Within r2SCAN, Au₂GeS₃ (Cmc2₁, No. 36) is found to have an atomic volume of 28.1 A^3/atom.
Within r2SCAN, intermetallic TcAl₂ (I4/mmm, No. 139) is found to have a largest local moment of 0.51 μ_B, a magnetisation μ0M of 0.22 T, a magnitude of the spin polarisation P at the Fermi energy of 50 % and an energy gain of the FM state over the most stable alternative spin configuration of 4 meV per magnetic atom.
In experiments on MgSiO3 (Pbca), the band gap is 8.8 eV (enstatite, 300 K, normal-incidence specular reflectance). MgSiO3 (Pbca) was studied in HSE06, where its calculated electronic band gap equals 6.77 eV.
Within PBE, AlSF (P-6m2) is found to have a calculated electronic band gap of 2.03 eV.
Within r2SCAN, orthorhombic SiP₂ (Pnma, No. 62) is found to have a density ρ of 2.32 g/cm3 and an E_coh per atom of 3.97 eV atom⁻¹.
Within an independent-particle absorption spectrum (r²SCAN, shifted to HSE06's gap), α-LiAlO₂ (R-3m, No. 166) (gap: HSE06, wavelength: 589, thickness: 500) is found to have an Abbe's number of 88.7.
Ir2As (Fm-3m) was studied in anisotropic Eliashberg theory in r²SCAN, where its superconducting transition temperature from anisotropic Eliashberg theory with the r2SCAN functional equals 0.0 K.
Within PBEsol, Au₂PbSb (gold lead antimonide) (P-6m2, No. 187) is found to have a room-temperature resistivity of 18.8 μΩ·cm.
Within r2SCAN, MgNbB₄ (magnesium niobium boride) (P6/mmm, No. 191) is found to have a room-temperature resistivity of 15.9 μΩ·cm.
K2MgZrO4 (C2/m) was studied in r2SCAN, where its density ρ equals 3.91 g/cm3, its energy relative to the most stable decomposition products equals 44 meV per atom and its E_coh per atom equals 5.28 eV atom⁻¹.
intermetallic Tb₂Pd₂In (P4/mbm, No. 127) was studied in r2SCAN (remark: 4f levels left out), where its calculated electronic band gap equals 0.00 eV.
Within HSE06+D3, SbAsO₃ (Pbca, No. 61) is found to have an enthalpy of formation of -1.23 eV atom⁻¹.
Cs₂(HF₂)Br (C2/m, No. 12) was studied in HSE06, where its calculated minimum vertical gap between the valence and conduction bands equals 5.82 eV.
LiInSnTe₄ (lithium indium tin telluride) (I-4, No. 82) was studied in r²SCAN+rVV10, where its atomic volume equals 34.8 A^3/atom.
Within HSE06, RbNbB₆O₁₂ (R-3c, No. 167) is found to have a calculated electronic band gap of 5.72 eV.
Within r2SCAN, intermetallic Sr₃Pd₂ (P4/mbm, No. 127) is found to have an enthalpy of formation of -0.50 eV atom⁻¹.
In the lab, Cu2GeS3 (Cc) shows a band gap of 1.59 eV (exciton photoluminescence). Within HSE06, Cu₂GeS₃ (Imm2, No. 44) is found to have a calculated electronic band gap of 0.75 eV.
Within r2SCAN, ZrSb (zirconium antimonide) (P6₃/mmc, No. 194) is found to have a net magnetization of 0.00 μ_B/atom.
Within DD-RSH-CAM with spin-orbit coupling, CaCd₂P₂ (calcium cadmium phosphide) (P-3m1, No. 164) is found to have a calculated excess of the smallest direct bandgap over the fundamental bandgap at the DD-RSH-CAM level of 0.00 eV.
Within r²SCAN+rVV10, intermetallic Ca₂Pd₂Cd (Immm, No. 71) is found to have a calculated electronic band gap of 0.00 eV.
Within r2SCAN, intermetallic Ba₂LaNi (P-3m1, No. 164) is found to have a net magnetization of 0.04 μ_B/atom.
BaGe2 (P6/mmm) was studied in r2SCAN, where its net magnetization equals 0.00 μ_B/atom.
Pd₄PtHgSe (palladium platinum mercury selenide) (P4/mmm, No. 123) was studied in r2SCAN, where its density ρ equals 12.85 g/cm3, its energy relative to the most stable decomposition products equals 31 meV per atom, its E_coh per atom equals 3.78 eV atom⁻¹ and its density of states at the Fermi level equals 0.39 per eV per atom.
SeO2 (Ama2) was studied in HSE06, where its calculated minimum vertical gap between the valence and conduction bands equals 5.45 eV.
Within r²SCAN+rVV10, Rb2Te5 (Cmcm) is found to have an enthalpy of formation of -0.64 eV atom⁻¹.
HoPd₂Ge₂ (holmium palladium germanide) (P4/nmm, No. 129) was studied in r2SCAN, where its density ρ equals 9.58 g/cm3, its energy relative to the most stable decomposition products equals 35 meV per atom and its density of states at the Fermi level equals 0.50 per eV per atom.
RbLiBeF₄ (rubidium lithium beryllium fluoride) (P6₃, No. 173) was studied in r²SCAN+rVV10, where its min ω_opt(Γ) equals 63 cm-1 and its highest Γ-point phonon frequency including LO–TO splitting equals 900 cm-1.
Within r²SCAN+D4, (NO)(BrF4) (I4cm) is found to have a calculated electronic band gap of 1.88 eV.
Within the Hubbard-I limit (on PBEsol, with multiplets scaled to measurement), LiSmS2 (R-3m) is found to have a valency of the f-element ion within the Hubbard-I approximation of 3 and a valence-band-to-f charge-transfer energy in the Hubbard-I approximation of 2.7 eV.
Within r²SCAN+D4, Ge₂ON₂ (Cmc2₁, No. 36) is found to have a net magnetization of 0.00 μ_B/atom.
Within HSE06 with spin-orbit coupling, AgHgGaTe₃ (silver mercury gallium telluride) (C222₁, No. 20) is found to have a fraction of the CBM spin texture along a single axis (HSE06) of 72 %, a spin splitting at the bottom of the conduction band with the HSE06 hybrid functional of 0.000 meV, a HSE06 band gap including spin-orbit coupling of 0.66 eV, a single-axis spin fraction at the valence band edge in HSE06 of 53 %, a HSE06 spin-splitting energy ΔE at the VBM of 0.000 meV and a ΔSO (HSE06+SOC) of 0.861 eV.
Within PBE, LuZn3Sn (I4mm) is found to have a net magnetization of 0.00 μ_B/atom.